DFT results

1. PtSnS₄ (P3m1): HSE06@PBE calculated bandgap 1.4 eV
2. C₃Si (P4̄m2): RPBE calculated bandgap 1.4 eV
3. ReTaS₂Te₂ (Imm2), ε_biax = +1.5% in the (010) plane: DFT (r2SCAN) calculated bandgap 0.0 eV
4. WSSe (P3m1), ε_biax = +2.4% in the (0001) plane: rev-vdW-DF2 calculated bandgap 0.3 eV; vs experiment: WSSe (P3m1): optical gap 1.84 eV (film, 1 layer, photoluminescence band centre)
5. PbCaHfSnO6 (F-43m): hybrid DFT (HSE06) calculated bandgap 4.8 eV
6. Zr₂As₃PS₁₂ (Pm), [001]–[010] shear strain: +0.75%: PBE0@PBE calculated bandgap 2.6 eV
7. ordered Ta₀.₂₅Nb₀.₇₅N (Pmm2), ε_biax = +4.5% in the (001) plane: DFT (PBEsol) calculated bandgap 0.0 eV
8. SnGe₄Si (C2), [100]–[010] shear strain: +3.6%: DFT (PBEsol) (remark: doubtful: the gap is so narrow that the bands may be crossed or inverted) calculated bandgap 0.1 eV
9. AlIn₅P₆ (Cm), +1.5% [001] uniaxial strain: RPBE calculated bandgap 1.0 eV
10. SnBaO₂ (P4mm): HSE06@PBE calculated bandgap 1.5 eV
11. AgNaCl₂ (P4/mmm): GW (G0W0@PBE) calculated bandgap 2.9 eV
12. ordered WS₁.₅Se₀.₅ (Cm), ε_biax = +2% in the (100) plane, all other strains zero: PBE0 calculated bandgap 1.9 eV
13. chalcopyrite SnCdSb₂: optB88-vdW calculated bandgap 0.0 eV
14. AlGaIn₂P₄ (Fmm2): vdW-DF calculated bandgap 1.0 eV; vs experiment: Al0.25Ga0.25In0.5P (alloy, F-43m): band gap 2.25 eV (disordered alloy, at direct-indirect crossover composition)
15. SnHfSr₂O₆ (Fm3̄m), fixed Sr₂HfGeO₆ cell: r²SCAN+D3(BJ)-ATM calculated bandgap 5.9 eV
16. wurtzite cadmium telluride: r²SCAN+D3(BJ) calculated bandgap 1.3 eV; vs experiment: CdTe (wurtzite, P63mc): band gap 1.53 eV (nanostructure, micro-photoluminescence)